r2SCAN+rVV10 gives Rb2CdSiTe4 [#121] a computed minimum direct band gap with spin-orbit coupling of 1.50 eV. r2SCAN+rVV10 gives C6H4ClIO2S [#14] a computed minimum direct band gap with spin-orbit coupling of 3.03 eV. r2SCAN+rVV10 gives CeAuI5 [#15] a computed minimum direct band gap with spin-orbit coupling of 0.69 eV. r²SCAN gives K2Ta2O3F6 [#62] a computed minimum direct band gap with spin-orbit coupling of 4.41 eV. r2SCAN+rVV10 predicts that rock-salt TlCl [Fm-3m] has a computed minimum direct band gap with spin-orbit coupling of 2.29 eV. In experiments on TlCl (CsCl structure, Pm-3m), the smallest direct gap is 3.41 eV (4.2 K, X6+ to X6-). r²SCAN predicts that CuTaO3 [#148] has a computed minimum direct band gap with spin-orbit coupling of 1.63 eV. In experiments on CuTaO3 (R-3c), the band gap is 2.23 eV (powder, diffuse reflectance). r2SCAN+rVV10 gives Cs3AcBi2Te6 [C2/m] a computed minimum direct band gap with spin-orbit coupling of 1.51 eV. r²SCAN predicts that ZnSn2F6 [#14] has a computed minimum direct band gap with spin-orbit coupling of 4.48 eV. r²SCAN gives PbTh(AsO4)2 [#12] a computed minimum direct band gap with spin-orbit coupling of 4.28 eV. r2SCAN+rVV10 predicts that C12H14F3NO4SSn [#2] has a computed minimum direct band gap with spin-orbit coupling of 2.44 eV. r2SCAN+rVV10 predicts that SrBiAuTe3 [#11] has a computed minimum direct band gap with spin-orbit coupling of 0.16 eV. r²SCAN gives Ti2Pt2GaSb [#122] a computed minimum direct band gap with spin-orbit coupling of 0.81 eV. r2SCAN+rVV10 gives Cs3K2CuSb2 [#166] a computed minimum direct band gap with spin-orbit coupling of 1.58 eV. r²SCAN predicts that CsHf2(AsO4)3 [R-3c] has a computed minimum direct band gap with spin-orbit coupling of 5.27 eV. r2SCAN+rVV10 predicts that PtBr [#166] has a computed minimum direct band gap with spin-orbit coupling of 0.97 eV. r2SCAN+rVV10 gives Tl2SiSe2S [#12] a computed minimum direct band gap with spin-orbit coupling of 1.73 eV.